Zr$_3$ZnN (No. 221) (constrained to the Ti$_3$ZnN lattice) was studied in r2SCAN meta-GGA, where its D(E) averaged from about 0.2 eV below to about 0.2 eV above E$_F$ equals 0.383 states/eV per atom, its direction-averaged Drude plasma frequency equals 4.268 eV and its direction-averaged ρλ equals 14.58 10⁻¹⁶ Ω m².
Within WC, TaNb$_2$Bi$_3$ (No. 109) (remark: doubtful: it includes the strain energy of another functional's geometry) is found to have a formation energy per atom of 0.33 eV atom⁻¹.
Within r2SCAN meta-GGA, ordered LiMg$_{0.5}$Zn$_{0.5}$As (No. 115) (remark: doubtful) is found to have an electron effective mass of 0.18 m_e.
Within WC, VNiPt2 (P4/mmm) (remark: doubtful: it includes the strain energy of another functional's geometry) is found to have a formation energy per atom of -0.39 eV atom⁻¹.
YAl3O6 (R3) (+1.5% uniaxial strain along [0001]) was studied in r2SCAN meta-GGA, where its frequency of the lowest Γ-point optical mode (negative values denote imaginary frequencies) equals 167.4 1/cm, its mean electronic dielectric constant ε$_∞$ equals 3.473, its polarization-averaged long-wavelength refractive index equals 1.864 and its optical birefringence (extraordinary minus ordinary) equals -0.032.
Within DFT (PBEsol), Na$_2$TaBiO$_6$ (No. 146) (remark: without LO-TO splitting) is found to have a highest optical phonon frequency at Γ of 802 1/cm.
Ba2LaRuO6 (R-3) (-1% uniaxial strain along [0001]) was studied in HSE06 hybrid DFT (remark: not the ground state), where its average transverse strain equals 0.332 %.
Within PET-OMat-S (machine-learned potential), ZrWFe2 (P4/mmm) is found to have a VRH shear modulus G of 47.52 GPa, a Hill-averaged Young's modulus of 131.7 GPa, a c$_{11}$ of 258.9 GPa, a c$_{12}$ of 147.5 GPa, a c$_{13}$ of 168.5 GPa and a c$_{33}$ of 231.5 GPa.
Within PET-OMAD-S (machine-learned potential), Li3Lu2ScPt3Si3 (Imm2) (remark: without LO-TO splitting) is found to have a highest optical phonon frequency at Γ of 401 1/cm.
In the lab, Sn (I41/amd) shows a volume of 27.06 Å³/atom (298 K, diffraction). Within DFT (PBEsol), Sn (No. 11) is found to have an atomic volume of 36.0 Å³ per atom.
Sn2Ge3 (C2/m) was studied in DFT (PBEsol), where its atomic volume equals 27.3 Å³ per atom.
Within r2SCAN meta-GGA, Hf4ZnAlC2 (P-6m2) is found to have a ρ of 10.49 g/cm^3, an avg. NN distance r$_{NN}$ of 2.443 angstrom, a lattice parameter a of 3.261 angstrom, a c-axis lattice parameter of 14.27 angstrom and an average C-site bond length (6 nearest neighbors) of 2.264 angstrom.
Within HSE06 hybrid DFT, TiMoC (No. 166) is found to have an atomic volume of 12.5 Å³ per atom.
Within PET-OMat-S (machine-learned potential), MoPdZn2 (P4/mmm) is found to have a frequency of the lowest Γ-point optical mode (negative values denote imaginary frequencies) of 99.70 1/cm.
ordered Ga$_{0.5}$In$_{0.5}$As$_{0.5}$Sb$_{0.5}$ (No. 156) was studied in HSE06 hybrid DFT (remark: doubtful: it includes the strain energy of another functional's geometry), where its formation energy per atom equals -0.29 eV atom⁻¹.
Cs$_2$TiSe$_3$ (No. 63) was studied in PET-MAD-S 1.6 (machine-learned potential), where its frequency of the lowest Γ-point optical mode (negative values denote imaginary frequencies) equals 27.55 1/cm.
ordered CdS$_{0.6}$Te$_{0.4}$ (No. 5) was studied in DFT (PBEsol), where its bulk modulus B equals 52 GPa.
BaPt$_3$Ga$_2$ (No. 191) was studied in r2SCAN meta-GGA, where its atomic volume equals 19.1 Å³ per atom.
Measurements on Nb3In (Pm-3n) find a volume of 18.64 Å³/atom (diffraction). Within DFT-LDA, beta-W-type Nb$_3$In is found to have an atomic volume of 17.9 Å³ per atom.
Within DFT (PBEsol), AgIn$_3$As$_2$S$_2$ (No. 115) (under 3 GPa pressure) is found to have an atomic volume of 24.8 Å³ per atom.
Ga4N2PAs (I-4) was studied in PET-OMat-S (machine-learned potential), where its atomic volume equals 16.3 Å³ per atom.
PdCu$_4$As (No. 216) was studied in SCAN, where its formation energy per atom equals 0.05 eV atom⁻¹.
Within HSE06 hybrid DFT, BaLa2Se3 (P-3m1) (+1.2% shear strain between [11-20] and [0001]) is found to have a D(E) averaged from about 0.2 eV below to about 0.2 eV above E$_F$ of 0.313 states/eV per atom, an E$_{strain}$ of 0.646 meV/atom and a shearing stress of 0.567 GPa.
Within r2SCAN meta-GGA, LaBr$_2$Cl (No. 63) is found to have a bulk modulus B of 19 GPa.